compound  symmetry  system  lab value  functional  remark  result
Cs2Y2S3Te  P3m1  -  -  r2SCAN  -  hole conductivity effective mass (directional harmonic mean) 0.500 m₀
RbLi₂InCl₆  R3̄, no. 148  -  -  r2SCAN+rVV10  -  hole conductivity effective mass (directional harmonic mean) 1.613 m₀
BaSrZnSeO₆  F4̄3m, no. 216  -  -  HSEsol  doubtful  hole conductivity effective mass (directional harmonic mean) 1.200 m₀
Hg₃In₂GaTe₃I₃  P31m, no. 157  -  -  rVV10  -  hole conductivity effective mass (directional harmonic mean) 0.274 m₀; Voigt–Reuss–Hill shear modulus 10.65 GPa; E_Hill 27.68 GPa; highest Γ-point phonon frequency of the simulation cell 212.4 cm⁻¹; energy relative to the composition-weighted average of HgGaTeI and HgInTeI in their P3m1 forms 0.605 meV/atom; Poisson's ratio (Voigt–Reuss–Hill average) 0.300
Sn3Cl8  P21/c  -  -  r2SCAN  -  hole conductivity effective mass (directional harmonic mean) 1.255 m₀
Pd₂PtZn₂O₈  C2/m, no. 12  -  -  r2SCAN  doubtful  hole conductivity effective mass (directional harmonic mean) 2.943 m₀
HgIn₄P₄S  R3m, no. 160  -  -  PBEsol  -  hole conductivity effective mass (directional harmonic mean) 0.111 m₀; Voigt–Reuss–Hill shear modulus 29.01 GPa; E_Hill 75.79 GPa; elastic stiffness c11 109.5 GPa; elastic stiffness c12 44.30 GPa
SnPtSe4  C2/m  sheet, 3 layers  -  rev-vdW-DF2  -  hole conductivity effective mass (directional harmonic mean) 0.364 m₀
Sr₃SeTeS  C2/m, no. 12  -  -  r2SCAN  -  hole conductivity effective mass (directional harmonic mean) 0.456 m₀; energy relative to the composition-weighted average of Sr₃SeTe₂ and Sr₃SeS₂ in their P3̄m1 forms 39.93 meV/atom
Ba₂SrS₃  P3̄m1, no. 164  -  -  SCAN  -  hole conductivity effective mass (directional harmonic mean) 0.607 m₀
BaAuBiSe₃  P2₁/m, no. 11  -  -  HSE06  -  hole conductivity effective mass (directional harmonic mean) 1.209 m₀
Pb₄CdTeSSe₃  Pm, no. 6  -  -  PBEsol  -  hole conductivity effective mass (directional harmonic mean) 0.264 m₀; energy relative to the composition-weighted average of Pb₄CdS₂Se₃ and Pb₄CdTe₂Se₃ in their R3m forms 9.592 meV/atom
Mg4ZnSTe3Se  P1  -  -  PBEsol  -  hole conductivity effective mass (directional harmonic mean) 0.473 m₀; median of the energy distribution of optical transitions 5.077 eV; energy relative to the composition-weighted average of Mg₄ZnSSe₄ and Mg₄ZnSTe₄ in their P1 forms 8.589 meV/atom
ordered Mg₀.₅Hg₀.₅S  Pmc2₁, no. 26  -  -  TASK  -  hole conductivity effective mass (directional harmonic mean) 0.735 m₀
Sr5V4O15  P-3m1  -  -  r2SCAN  doubtful  hole conductivity effective mass (directional harmonic mean) 1.756 m₀
Zn₂Ge₂P₃As  C2, no. 5  -  -  PBEsol  -  hole conductivity effective mass (directional harmonic mean) 0.170 m₀; Voigt–Reuss–Hill shear modulus 48.01 GPa; E_Hill 120.1 GPa; highest Γ-point phonon frequency of the simulation cell 380.7 cm⁻¹; Poisson's ratio (Voigt–Reuss–Hill average) 0.251; polycrystalline longitudinal sound velocity 5.651 km/s
Al₂Ga₂N₃P  Pm, no. 6  -  -  mBJ  -  hole conductivity effective mass (directional harmonic mean) 0.487 m₀
Gd₃YSc₄O₁₂  Pm, no. 6  -  -  r2SCAN  -  hole conductivity effective mass (directional harmonic mean) 1.052 m₀; Voigt–Reuss–Hill shear modulus 88.71 GPa; E_Hill 228.1 GPa; highest Γ-point phonon frequency of the simulation cell 664.1 cm⁻¹; highest spin magnetic moment among all atomic sites 6.917 Bohr magnetons; energy relative to the composition-weighted average of GdScO₃ and YScO₃ in their Pnma forms 0.437 meV/atom
RbKPtTe₂  Imm2, no. 44  -  -  HSE06  -  hole conductivity effective mass (directional harmonic mean) 0.527 m₀; Voigt–Reuss–Hill shear modulus 10.12 GPa; E_Hill 26.59 GPa; Poisson's ratio (Voigt–Reuss–Hill average) 0.314; polycrystalline longitudinal sound velocity 2.591 km/s; transverse sound velocity vt of the polycrystalline aggregate 1.350 km/s
Ga₆P₅Sb  Cm, no. 8  -  -  PBEsol  -  hole conductivity effective mass (directional harmonic mean) 0.185 m₀
CoTeMoO₆  P2₁2₁2, no. 18  -  ordered moment = 3.59 μB (for Co, 2 K, powder neutron diffraction)  r2SCAN  not the ground state  hole conductivity effective mass (directional harmonic mean) 5.872 m₀; highest spin magnetic moment among all atomic sites 2.647 Bohr magnetons
Ba₂MgBi₂  Cmc2₁, no. 36  -  -  r2SCAN+D4+SOC  -  hole conductivity effective mass (directional harmonic mean) 0.155 m₀
YZnPO  C2/m, no. 12  -  -  r2SCAN  -  hole conductivity effective mass (directional harmonic mean) 0.363 m₀
BiRhBr₆  C2, no. 5  ultrathin sheet, thickness 1 layer  -  r2SCAN+rVV10  doubtful  hole conductivity effective mass (directional harmonic mean) 5.028 m₀
Cs₅AuBr₄  I4/mmm, no. 139  -  -  r2SCAN+SOC  -  hole conductivity effective mass (directional harmonic mean) 1.035 m₀
Mg₄HgPbSe₄Te₂  Cm, no. 8  -  -  LDA  -  hole conductivity effective mass (directional harmonic mean) 0.900 m₀
CdSiSb2  I-42d  -  -  PBEsol  doubtful: the gap is so narrow that the bands may be inverted  hole conductivity effective mass (directional harmonic mean) 0.042 m₀
In4AlSb5  I-4m2  -  -  r2SCAN  -  hole conductivity effective mass (directional harmonic mean) 0.064 m₀
CsRb₃Pd₂H₄  Amm2, no. 38  -  -  PBEsol  -  hole conductivity effective mass (directional harmonic mean) 2.365 m₀; Voigt–Reuss–Hill shear modulus 7.27 GPa; E_Hill 18.92 GPa; highest Γ-point phonon frequency of the simulation cell 1710 cm⁻¹; energy relative to the composition-weighted average of Cs₂PdH₂ and Rb₂PdH₂ in their I4/mmm forms 4.498 meV/atom; Poisson's ratio (Voigt–Reuss–Hill average) 0.300
Ba3Sr3BiSb2Cl3  Cm  -  -  r2SCAN  -  hole conductivity effective mass (directional harmonic mean) 0.618 m₀; Voigt–Reuss–Hill shear modulus 9.46 GPa; E_Hill 24.74 GPa; energy relative to the composition-weighted average of BaSrSbCl and BaSrBiCl in their R3m forms -0.081 meV/atom; Poisson's ratio (Voigt–Reuss–Hill average) 0.308; polycrystalline longitudinal sound velocity 2.751 km/s
β-copper(I) iodide  P3̄m1, no. 164  -  CuI (F-43m): hole mass = 1.4 m_e (from emission band temperature shift, exciton-electron collision emission)  rVV10  -  hole conductivity effective mass (directional harmonic mean) 0.614 m₀
ordered Si₀.₇₅Ge₀.₂₅S₂  I4̄2m, no. 121  -  -  r2SCAN+D3(BJ)  doubtful  hole conductivity effective mass (directional harmonic mean) 0.918 m₀; Poisson's ratio (Voigt–Reuss–Hill average) 0.249